Simulation summary

Compound, Space group, System, expt., Method, Calculated band gap [eV]
TiNb₂Rh₃, "P4/mmm, #123", -, -, DFT (r2SCAN), 0.00
Ag₄RhCu, "I422, #97", -, -, hybrid DFT (HSE06), 0.00
Ga₃PAs₂, "I4̄m2, #119", -, -, r2SCANh, 1.91
Sc3In2AlN6, P-3m1, -, -, DFT-PBEsol, 1.46
Ca₂ThS₄, "Cmmm, #65", uniaxial strain ε = -1.5% along [001], -, DFT (r2SCAN), 2.77
MgZr2Sn, P4/mmm, -, -, vdW-DF-C09, 0.00
Rb₃CdH₅, "I4/mcm, #140", -, -, revM06, 5.66
Ca₂Ag, "I4/mcm, #140", -, -, DFT-PBEsol, 0.00
Li₂CdGeS₂Se₂, "C2, #5", -, -, DD-PBE0, 3.13
Ag₂AlBTe₂Se₂, "C2, #5", -, -, DFT-PBEsol, 1.01
Au5Ag, P4/mmm, on the lattice of Au5Cu, -, WC, 0.00
In₃AlP₂Sb₂, "Pmm2, #25", -, -, hybrid DFT (HSE06), 0.79
SrCuGe₃, "I4mm, #107", -, -, DFT-PBEsol, 0.00
WC-type MoP, -, +4.5% [0001]/[112̄0] shear strain, "unstrained MoP (P-6m2): band gap = 0 eV (a metal, no gap)", hybrid DFT (HSE06), 0.00
Cu₅Sn, "R32, #155", using the Cu₅Ge cell parameters, "unstrained Cu5Sn (phase not stated): band gap = 0 eV (metallic, no gap)", hybrid DFT (HSE06), 0.00
MgZnCd2Te4, Cm, -1.5% biaxial strain in the (010) plane, -, evGW0@PBEsol, 1.89